DFT results

- L12 Ni3Al: r2SCAN+rVV10 density of states within about 0.2 eV of the Fermi level 0.573 states/eV per atom, spin polarisation near the Fermi level -62.29 %, largest spin moment on one atom 0.328 μB; vs experiment: ordered moment 0.075 μB (cubic Cu3Au type (L1_2), for Ni, magnetisation)